Simulation summary

Task: estimate the LAK result for ordered Sn$_{0.5}$Si$_{2.5}$N$_4$ (space group Pm) ([010], [001] shear strain component = +6.75%).
Answer: hole mass (harmonic mean over directions) 1.225 m_e and median energy of the optical transitions 10.50 eV

Task: estimate the B3LYP result for ScLiO$_2$ (space group R$\bar{3}$m).
Answer: volume 13 Å³/atom

Q: What does PBEsol+SOC give for Al$_4$CuCo$_5$ (space group P4/mmm)?
A: The net moment is 0.1 μB/atom.

Q: What does vdW-DF2 give for Zn$_5$Pd$_4$Rh (space group P4/mmm)?
A: The energy of formation is -0.5 eV/atom.

Task: estimate the PBEsol result for SnCdBe$_4$S$_6$ (space group P2/m).
Answer: energy of formation -0.5 eV/atom

Task: estimate the PBEsol result for Fe$_6$Co (space group R$\bar{3}$m) (constrained to the CoCu$_6$ lattice).
Answer: net moment 2.2 μB/atom

Task: estimate the r2SCAN+D3(BJ) result for SeOCl$_2$ (space group P2$_1$/m) (at 1 GPa).
Answer: longest distance from Se to its first shell of neighbours 1.610 Å and change in volume -7.402 %

Task: estimate the LDA result for C24H18N6 (space group P-1) (+2.4% biaxial strain in the (010) plane).
Answer: calculated smallest direct gap 0.187 eV

Task: estimate the SevenNet-l3i5 (machine-learned potential) result for TaNb6Co6 (space group R-3m) (-0.75% biaxial strain in the (10-10) plane).
Answer: volume 14 Å³/atom

Q: What does HSE06 give for InLi$_6$Ba$_2$ (space group P$\bar{3}$m1)?
A: The calculated band gap is 0.0 eV.

Q: What does PET-OMat-S (machine-learned potential) give for Li3NbS2Se2 (space group Cmm2)?
A: The volume is 30 Å³/atom.

Q: What does BLYP give for TiZr$_2$CN$_2$ (space group P3m1) ([0001], [1$\bar{1}$00] shear strain component = +3.6%)?
A: The calculated band gap is 0.0 eV.

Task: estimate the r2SCAN result for Fe$_2$K$_6$O$_5$ (space group Cm).
Answer: volume 20 Å³/atom

Task: estimate the PBEsol result for GaPtHfLi (space group F$\bar{4}$3m).
Answer: birefringence (extraordinary less ordinary index) 0.000

Q: What does HSE06 give for Rh$_5$PdTi$_2$ (space group I4/mmm)?
A: The density of states within about 0.2 eV of the Fermi level is 0.509 states/eV per atom.

Task: estimate the PBEsol result for InHf$_2$N (space group R3m).
Answer: density of states within about 0.2 eV of the Fermi level 0.375 states/eV per atom and mean Fermi velocity 4.612 10⁵ m/s

Q: What does r2SCAN+SOC give for Ga$_5$InAg (space group P4/mmm) ((110)-plane biaxial strain: +1.2%)?
A: The volume is 20 Å³/atom.

Task: estimate the PBEsol+DMFT result for VHf$_2$Si$_2$Ge (space group Cmmm).
Answer: largest lasting moment of a d shell in the paramagnet 0.534 μB, largest instantaneous moment of a d shell 1.898 μB and mass enhancement of the quasiparticles 1.240

Q: What does rVV10 give for C$_{24}$H$_{20}$Si (space group P$\bar{4}$2$_1$c)?
A: The volume is 10 Å³/atom.
As measured, C24H20Si (P-421c) has a volume of 10.29 Å³/atom (293 K, diffraction).

Q: What does PBEsol+D3(BJ) give for Ba2GeO4 (space group Ama2) (remark: doubtful: it includes the strain energy of another functional's geometry)?
A: The energy of formation is -2.5 eV/atom.

Q: What does r2SCAN give for ordered Ba$_2$GeN$_2$BrI$_{0.5}$Cl$_{0.5}$ (space group P1)?
A: The volume is 29 Å³/atom.

Task: estimate the r2SCAN result for GaAlPAs (space group Pmm2).
Answer: calculated smallest direct gap 1.790 eV

Task: estimate the MACE-MPA-0 (machine-learned potential) result for Ga$_2$ZnIr$_2$Co$_2$Mn (space group P4mm).
Answer: shear modulus (Hill average) 88.70 GPa, Young's modulus (Hill average) 231.0 GPa, elastic constant C11 339.2 GPa, elastic constant C12 92.34 GPa, elastic constant C13 156.7 GPa and elastic constant C33 260.9 GPa

Task: estimate the HSE06 result for ScOF (space group R-3m).
Answer: elastic constant C33 167.9 GPa, elastic constant C44 107.9 GPa, Poisson's ratio (Hill average) 0.316, longitudinal speed of sound in a polycrystal 7.713 km/s, transverse speed of sound in a polycrystal 4.004 km/s and elastic Debye temperature 602.9 K

Task: estimate the PBEsol result for Bi$_6$Pt$_4$Sr (space group C2/c).
Answer: energy of formation -0.3 eV/atom

Task: estimate the r2SCAN result for VScCa$_2$O$_6$ (space group P4/mmm).
Answer: calculated band gap 0.0 eV

Task: estimate the r2SCAN result for Co$_7$Na$_4$O$_{16}$ (space group P2$_1$).
Answer: energy of formation -1.2 eV/atom

Q: What does PBEsol give for HfTi2Cr2N5 (space group R3m)?
A: The density of states within about 0.2 eV of the Fermi level is 0.362 states/eV per atom, the spin polarisation near the Fermi level is -14.58 % and the largest spin moment on one atom is 1.984 μB.

Q: What does TASK give for C$_{18}$H$_{10}$Cl$_2$As$_2$O$_4$ (space group P2$_1$/c)?
A: The density of states within about 0.4 eV of the Fermi level is 0.070 states/eV per atom.

Q: What does PBEsol give for PtU$_2$C$_2$ (space group I4/mmm)?
A: The volume is 15 Å³/atom.

Task: estimate the rev-vdW-DF2 result for AuCl$_3$ (space group P2$_1$/c) (at 8 GPa).
Answer: volume 20 Å³/atom
Experimentally, AuCl3 (P21/c) at ambient pressure has a volume of 26.81 Å³/atom (diffraction).

Task: estimate the PBEsol result for CuBa$_2$As$_2$ (space group Cmc2$_1$).
Answer: volume 30 Å³/atom